With r2SCAN, we obtain for HfAuAl [F-43m] a high-frequency dielectric constant of 17.7, a lattice contribution to the static dielectric constant of 3.26, a refractive index (RI) of 4.20, a birefringence δ of 0.000, a sub-bandgap reflectance of 0.379 and an electronic polarisability of 12.3 Å³ per formula unit.
With HSE06, we obtain for rhombohedral cerous formate (Ce(HCO2)3) [R3m] a high-frequency dielectric constant of 2.86, a refractive index (RI) of 1.69, a birefringence δ of 0.015, a sub-bandgap reflectance of 0.066 and an electronic polarisability of 12.4 Å³ per formula unit.
Experimentally, CeBr3 (P63/m) has a refractive index of 2.12 (at 633 nm, Pfund's method). With r²SCAN+U and HSE06, we obtain for CeBr3 [P63/m] a high-frequency dielectric constant of 4.08, a lattice contribution to the static dielectric constant of 6.38, a refractive index (RI) of 2.02, a birefringence δ of 0.110, a sub-bandgap reflectance of 0.114 and an electronic polarisability of 15.2 Å³ per formula unit.
Calculations on monoclinic PdSe2O5 [C2/c] with r²SCAN and r²SCAN+rVV10 yield a high-frequency dielectric constant of 4.38, a lattice contribution to the static dielectric constant of 2.58, a refractive index (RI) of 2.09, a birefringence δ of 0.146, a sub-bandgap reflectance of 0.125 and an electronic polarisability of 14.5 Å³ per formula unit.
Calculations on layered perovskite BaLa2In2O7 with HSE06 yield a high-frequency dielectric constant of 4.09, a refractive index (RI) of 2.02, a birefringence δ of 0.007, a sub-bandgap reflectance of 0.115 and an electronic polarisability of 22.3 Å³ per formula unit.
Calculations on tetragonal AgPdRhF6 [P42nm] with HSE06 yield a high-frequency dielectric constant of 3.37, a refractive index (RI) of 1.84, a birefringence δ of 0.035, a sub-bandgap reflectance of 0.087 and an electronic polarisability of 13.4 Å³ per formula unit.
With HSE06, we obtain for lindbergite (MnC2O4·2H2O) a high-frequency dielectric constant of 2.51, a refractive index (RI) of 1.58, a birefringence δ of 0.233, a sub-bandgap reflectance of 0.051 and an electronic polarisability of 9.68 Å³ per formula unit.
With r²SCAN and r²SCAN+rVV10, we obtain for Ga2TeS2 [I41md] a high-frequency dielectric constant of 6.02, a lattice contribution to the static dielectric constant of 2.54, a refractive index (RI) of 2.45, a birefringence δ of 0.076, a sub-bandgap reflectance of 0.177 and an electronic polarisability of 18.9 Å³ per formula unit.